Computed values

Nb5MnIr4 (space group P4/mmm, #123) by PET-OMat-S (machine-learned potential) (remark: doubtful: the cell is unstable against strain in DFT) => isotropic shear modulus μ (Hill approximation) 58.26 GPa, isotropic Young's modulus in the Voigt–Reuss–Hill (VRH) scheme 161.5 GPa, c11 379.2 GPa, c12 131.6 GPa, c13 182.7 GPa, c33 383.2 GPa
CoIr2Al2 (space group I4/mmm, #139) by v2-sregTM => net magnetic moment μ 0.52 μB/atom
LaOs2Ge2 (space group I4/mmm, #139) by MACE-MPA-0 (machine-learned potential) => E_form -0.43 eV/atom
Co3Ni3Sn2 (space group Pm, #6) by MACE-MPA-0 (machine-learned potential) => lowest ω_opt(Γ) (< 0 if imaginary) 83.24 1/cm
Sc2PtGa (space group P4/mmm, #123) by MACE-MPA-0 (machine-learned potential) => lowest ω_opt(Γ) (< 0 if imaginary) 86.78 1/cm
AlGaO3 (space group R3c, #161) by HSEsol => computed direct band gap 6.143 eV; vs lab value: AlGaO3 (alloy, R-3c): band gap = 6.45 eV (film, XPS energy-loss onset)
Ti6RuPd (space group Pm-3, #200) by HSE06 hybrid DFT => lowest ω_opt(Γ) (< 0 if imaginary) -88.24 1/cm
Zr2CoNi3Ge3 (space group Amm2, #38), -1% (001) biaxial strain by HSE06 hybrid DFT => computed E_gap 0.00 eV
La5Bi4Sb (space group Immm, #71) by DFT (PBEsol) => E_form -1.10 eV/atom
CaSeF6 (space group C2/m) by MS1 (remark: doubtful: it includes the strain energy of another functional's geometry) => E_form -2.45 eV/atom
UAgGa (space group P63/mmc, #194) by PBEsol+SOC => DOS within ~0.2 eV of EF 1.531 states/eV per atom, maximum site-projected spin moment 2.331 μ_B, largest absolute orbital contribution to an atom's magnetic moment 1.212 μ_B
Mg5Cd (space group Amm2, #38) by rMS-RPBEl => E_form -0.05 eV/atom
Zr2CoRuSi2 (space group C2/m) by DFT (PBEsol) => K0 193 GPa
CsRhS2 (space group R-3m, #166) by DFT (PBEsol) => lowest ω_opt(Γ) (< 0 if imaginary) 69.83 1/cm
BaCa2NP (space group P4/mmm) by HSE12s => computed E_gap 0.51 eV
B2 BaS, under an applied pressure of 6 GPa by r2SCAN meta-GGA => conduction-band effective mass 0.35 m0
CaCoSb2 (space group P4/nmm, #129), under an applied pressure of 8 GPa by DFT-LDA (remark: doubtful: differences from other cells or methods may come from unequal k-meshes, smearings or other settings) => magneto-crystalline anisotropy energy per atom (positive values indicate an easy axis) 0.010 meV atom⁻¹, magnetocrystalline anisotropy energy density (positive for an easy axis) 0.086 MJ/m³
LaYCu2Si2 (space group P-3m1, #164) by r2SCAN meta-GGA => volume per atom 20.0 Å^3/atom
CsCl3 (space group R-3m) by TPSS => conduction-band effective mass 1.73 m0
ordered ZnSe0.2Te0.8 (space group I-4m2, #119) by vdW-DF2 => conduction-band effective mass 0.05 m0
CdTiO3 (space group Pnma) by GW (G0W0@HSE06) => computed direct band gap 3.828 eV; vs lab value: band gap = 2.8 eV (powder, diffuse reflectance)
Ir2Co7Ni (space group P3m1, #156), under an applied pressure of 20 GPa by r2SCAN-L => DOS within ~0.2 eV of EF 0.930 states/eV per atom, spin polarisation in the vicinity of the Fermi level -21.23 %, maximum site-projected spin moment 1.701 μ_B
PbCdZn2Se4 (space group P3m1, #156) by DFT (PBEsol) => conduction-band effective mass 0.65 m0
hexagonal La2O3 (space group P-3m1) by r2SCANh => volume per atom 16.3 Å^3/atom; vs lab value: La2O3 (Ia-3): volume = 18.62 Å³/atom (diffraction)
HfZr2NiSi4 (space group Pm), -0.75% biaxial strain in the (010) plane by MS2 => computed E_gap 0.00 eV
KLiTlSb (space group R3m) by CAM-B3LYP => computed E_gap 2.62 eV
2H-WSSe by DFT-LDA => DOS within ~0.2 eV of EF 0.420 states/eV per atom, isotropic shear modulus μ (Hill approximation) 48.42 GPa, isotropic Young's modulus in the Voigt–Reuss–Hill (VRH) scheme 117.3 GPa, c11 201.1 GPa, c12 11.07 GPa, c13 38.44 GPa
CaCu5-type LaNi5 (space group P6/mmm, #191) by DFT (PBEsol) => net magnetic moment μ 0.21 μB/atom
LiUFe4As4 (space group Cmmm, #65) by optB88-vdW => net magnetic moment μ 0.00 μB/atom
Ta3Mo5 (space group P4/mmm) by DFT (PBEsol) => volume per atom 16.1 Å^3/atom
C18H4I4N4S4 (space group P-1, #2), under an applied pressure of 2 GPa by TASK => hole effective mass mh* harmonically averaged over directions 2.889 m0
La3CuPbS7 (space group P63, #173) by r2SCAN meta-GGA => volume per atom 24.1 Å^3/atom